Computed values

When an ultrathin sheet of Ge2WCrTe6 in R3 (thickness of 2 layers) is calculated with PBE+D3(BJ), the work function is 4.7 eV.

We ran GGA-PBEsol on the (100) surface of CaAgCoAs2 in I-4m2 (6.2 Å film) and found that its work function is 4.1 eV.

When a (0001) slab of Cu3Ga in P63/mmc (8.5 Å thick film) is calculated with revPBE+D3(BJ), the work function is 4.6 eV.

We ran RPBE on a thin film exposing the (101) face of PdPt (approximately 11 Å thick, {111} in cubic notation, with gold replacing the outermost palladium) and found that its work function is 5.3 eV.

We ran GGA-PBEsol on a (010) slab of TiW in Cmmm (6.8 Å thick film) and found that its work function is 4.8 eV.

When an ultrathin sheet of ordered Zr0.5Ti0.5Te2 is calculated with revPBE, the work function is 4.7 eV.

In the lab, TaSe2 (P63/mmc) shows a work function of 5.5 eV (film, 4 layers, in-situ ultraviolet photoemission). We ran r²SCAN on an ultrathin sheet of TaSe2 in P63/mmc (thickness of 3 layers) and found that its work function is 5.5 eV.

We ran GGA-PBE on a thin film exposing the (100) face of Fe2Ni3 (approximately 7 Å thick, {211} in cubic notation, with cobalt replacing the outermost nickel) and found that its work function is 4.4 eV.

We ran GGA-PBE on the (11-20) surface of CSi3 in R3m (5.1 Å film) and found that its work function is 5.0 eV.

We ran GGA-PBEsol on V substituting for Hf (next to 5 S and 1 Se) in a sheet of Hf3S4Se2 (1 in 9) and found that its work function is 5.7 eV.

We ran GGA-PBE on a (010) slab of WP2 in Cmc21 (5.6 Å thick film) and found that its work function is 5.0 eV.

Experiment gives NbC (Fm-3m) a work function of 3.8 eV. We ran r²SCAN on a (001) slab of rock-salt NbC in Fm-3m (13.4 Å thick film) and found that its work function is 3.7 eV.

We ran r2SCAN+rVV10 on a thin film exposing the (10-11) face of In (t ≈ 12 Å, outermost In atoms replaced with Sb) and found that its work function is 4.7 eV.

When NiTe2 (P-3m1) is measured, the work function is 4.5 eV (single crystal, (0001) face, 300 K, low-energy cutoff in two-photon photoemission). We ran r²SCAN on a (11-20) slab of 1T-NiTe2 (9.7 Å thick film) and found that its work function is 4.8 eV.

When the (110) surface of FeCo2Pt in Pmmm (4.2 Å film) is calculated with GGA-PBE, the work function is 4.8 eV.

When a Cd-on-In substitution (Cd_In) in a sheet of InTe (1 out of 18) is calculated with GGA-PBEsol (remark: doubtful), the work function is 5.2 eV.

When an ultrathin sheet of ordered Mo0.25W0.75Te2 is calculated with GGA-PBE, the work function is 4.5 eV.

We ran LDA on a (110) slab of ZrPtSi in F-43m (4.3 Å thick film) and found that its work function is 3.9 eV.

We ran GGA-PBEsol on the (11-20) surface of NiCu3 in R-3m (6.2 Å film) (remark: doubtful: the cells may be in different spin or electronic states, so their differences needn't come from the stated change) and found that its work function is 4.6 eV.

When the (001) surface of TaC (Fm-3m) is measured, the work function is 4.3 eV ((001) face, experiment quoted from Aizawa). When a (001) slab of rock-salt TaC in Fm-3m (9.0 Å thick film) is calculated with GGA-PBE, the work function is 3.5 eV.

When an ultrathin sheet of SbVSe4 is calculated with HSE (remark: doubtful: this k-mesh is coarse for a metal), the work function is 5.8 eV.

When an ultrathin sheet of TaNbSe2Te2 in Cm (1L nanosheet) is calculated with PBE+D3(BJ) (remark: doubtful), the work function is 5.0 eV.

When the (100) surface of YIr2Si2 in I4/mmm (10.0 Å film) is calculated with GGA-PBE, the work function is 4.4 eV.

We ran LDA on an ultrathin sheet of 1T-TiSe2 in P-3m1 (thickness of 4 layers) and found that its work function is 5.6 eV.

When the (11-20) surface of AuCuSn2 in P-6m2 (8.5 Å film) is calculated with GGA-PBEsol, the work function is 4.5 eV.

We ran r²SCAN on a neutral Nb vacancy in a sheet of PdNb2S6 (27-atom cell) (remark: doubtful) and found that its work function is 5.3 eV.

When the (111) surface of Au (Fm-3m) is measured, the work function is 5.3 eV (single crystal, (111) face). When the (111) surface of Au in Fm-3m (21.2 Å film) is calculated with GGA-PBEsol, the work function is 5.3 eV.

When the (001) surface of Nb2W5 in C2/m (10.5 Å film) is calculated with GGA-PBE, the work function is 3.3 eV.

We ran LDA on a (010) slab of Tl2BiSbSe4 in C2/m (10.5 Å thick film) and found that its work function is 4.5 eV.

We ran GGA-PBE on a neutral In monovacancy (V_In) (next to 1 In and 3 S) in a sheet of ordered InSe0.5S0.5 (36-site supercell) (remark: doubtful) and found that its work function is 6.3 eV.

When the (010) surface of WTiIr2O8 in Immm (9.7 Å film) is calculated with PBEsol+U, the work function is 5.5 eV.

We ran r²SCAN on a P-on-Se substitution (P_Se) in a sheet of NbSe2 (12.5% P-doped, at an in-plane biaxial strain of +0.5%) and found that its work function is 5.2 eV.